Y₃Al₂ (space group P4₂/mnm) | r2SCAN meta-GGA | bulk modulus B 61 GPa
(011̄2) La₂Fe₂Co₁₅ surface (space group R3̄m) | r2SCAN meta-GGA | surface formation energy 1.94 J m-2
trirutile MgSb₂O₆ | r2SCAN meta-GGA | shear modulus 107 GPa | Young modulus 270 GPa
LiPrO₂ (space group P2₁/c) | HSE06 hybrid DFT (remark: 4f moments left out) | net spin moment 0.00 μ_B/atom
Hf₅VSi₄ (space group P4/m) | r2SCAN meta-GGA | bulk modulus B 151 GPa
Sc₂WO₆ (space group P4₂/mnm) | phonons at Γ and the response to a field (r2SCAN) | ε_static as supplied to AMSET 34.2 | effective polar phonon energy 84 meV
CaFe2O4-type SrY₂O₄ | HSE06 hybrid DFT | calculated minimum direct band gap 5.31 eV | calculated Eg^SOC 5.31 eV [experiment: band gap = 6.1 eV (vacuum-ultraviolet reflectance)]
CaZr(BO3)2 (space group R-3) | HSE06 hybrid DFT | calculated energy gap 6.34 eV